formula, space group, system, method, result, experiment
chromium aluminum carbide MAX phase, "P63/mmc, no. 194", -, DFT (r2SCAN), rigidity modulus 134 GPa; modulus of elasticity 317 GPa, "shear modulus = 121 GPa (ceramic), Young's modulus = 288 GPa (sample of density 5.1 g/cm3)"
N1 Ti3(11-23), "R-3c, no. 167", -, DFT (r2SCAN), r2SCAN E_ad(CO) -4.538 eV, -
AsSe2S, P1, (011) surface, DFT (r2SCAN), IE (semilocal DFT) 5.71 eV; electron affinity (semilocal DFT) 4.32 eV, -
C2 Ta1 Ti2, "C2/c, no. 15", "ion: H, by: interstitial, directions: 1", a learned potential (on structures that it relaxed and DFT didn't), MLIP migration barrier of interstitial H along the lowest-energy path 0.81 eV, -
Nb3 Ta3 Ti1, "P21/m, no. 11", -, DFT (r2SCAN), magnetization M 0.00 μB/atom, -
Ce1 Rh1 Ru1(103), "Imma, no. 74", -, DFT (r2SCAN), vacuum work function 3.24 eV, -
Sc3RuSi3, Pnma, -, DFT (r2SCAN), rigidity modulus 77 GPa; modulus of elasticity 193 GPa, -
Ba1 O3, "Aea2, no. 41", -, "PBEsol ΔSCF, scaled to measurement", estimated position of the lowest-energy 4f–5d absorption of trivalent cerium 3.33 eV, -
Au1 Cd3 K1, "I4mm, no. 107", -, DFT (r2SCAN), mean atomic volume 26.8 Å^3/atom, -
Sc3Ni6Ge2, Im-3m, (110) surface, RPBE, H adsorption energy (RPBE) -1.08 eV; S adsorption energy (RPBE) -3.16 eV; difference in energy of adsorption (H minus S) at the GGA-RPBE level 2.09 eV, -
O5 Ra2 W1, "P1, no. 1", -, hybrid DFT (HSE06), mean atomic volume 21.2 Å^3/atom, -
Al5 La9 S21, "R3, no. 146", -, hybrid DFT (HSE06), density 4.18 g/cc; decomposition energy ΔE_d (compound minus competing phases) -12 meV atom⁻¹, -
titanium(IV) carbonate, "P21/c, no. 14", -, DFT (r2SCAN), mean atomic volume 11.6 Å^3/atom, -
argutite (germania), -, -, r²SCAN+U, rigidity modulus 149 GPa; modulus of elasticity 373 GPa, "shear modulus = 150.8 GPa (rutile structure, 298 K, isotropic average), Young's modulus = 378 GPa (tetragonal, isotropic average)"
Be7 Mn1 Sb16 Sn8, "I-4, no. 82", -, DFT (r2SCAN), density 5.44 g/cc; decomposition energy ΔE_d (compound minus competing phases) 18 meV atom⁻¹; cohesive energy 3.05 eV/atom, -
Au2 Bi2 Ca3(112), "Immm, no. 71", -, DFT (r2SCAN), γ_surf 0.40 J/m2, -
Zn2GeSe4, I-42m, -, hybrid DFT (HSE06), calculated band gap 2.53 eV, -
La1 Mg2 Ni9, "R-3m, no. 166", -, DFT (r2SCAN), bulk elastic modulus 140 GPa, -
Be15 Hg1 S8 Se8, "Fmm2, no. 42", -, r²SCANh, E_f -1.02 eV/atom, -
chalcopyrite CdSnSb2(001), -, -, r²SCAN+rVV10, γ_surf 0.64 J/m2, -
F32 Ge7 W1, "R3m, no. 160", -, optB86b-vdW, density 3.40 g/cc; decomposition energy ΔE_d (compound minus competing phases) 96 meV atom⁻¹, -
inverse spinel Zn2SnO4, Imma, -, DD-r²SCANH with spin-orbit coupling, calculated band gap 3.92 eV, -
LaCu2Sn2, P4/nmm, (103) surface, DFT (r2SCAN), vacuum work function 4.08 eV, -
Ni8Ge16B, P1, no spin, DFT (r2SCAN), mean atomic volume 14.8 Å^3/atom, -
Br1 Cl4 Li5, "R-3m, no. 166", -, DFT (r2SCAN), mean atomic volume 17.5 Å^3/atom, -
Ag1 Cu1 In2 S8 Sn2(100), "C2221, no. 20", -, r²SCAN+rVV10, ionisation energy 5.86 eV, -
Fe1 La3 O6, "Cmc21, no. 36", -, DFT (r2SCAN), density 5.96 g/cc; decomposition energy ΔE_d (compound minus competing phases) 1 meV atom⁻¹; cohesive energy 6.59 eV/atom, -
Ce1 O8 Pb1 V2, "I-4m2, no. 119", -, r²SCAN+U, rigidity modulus 34 GPa; modulus of elasticity 94 GPa, -
Ag2 Al1 B1 S4, "I-4, no. 82", -, a fit to the RPA's screening (on r²SCAN's bands), range-separation parameter μ 1.32 Å⁻¹, -
carlfriesite (CaTe3O8), -, -, hybrid DFT (HSE06), calculated band gap 3.69 eV, -
As1 Be1 Ge1 P1, "Cc, no. 9", -, r²SCAN+rVV10, rigidity modulus 65 GPa; modulus of elasticity 155 GPa, -
Co1 N2 O1 Sr3, "P4/mmm, no. 123", -, DFT (r2SCAN), largest atom-resolved magnetic moment 2.06 μ_B; net magnetization 0.00 T; energy change from FM to the most stable non-FM ordering -13 meV per magnetic atom, -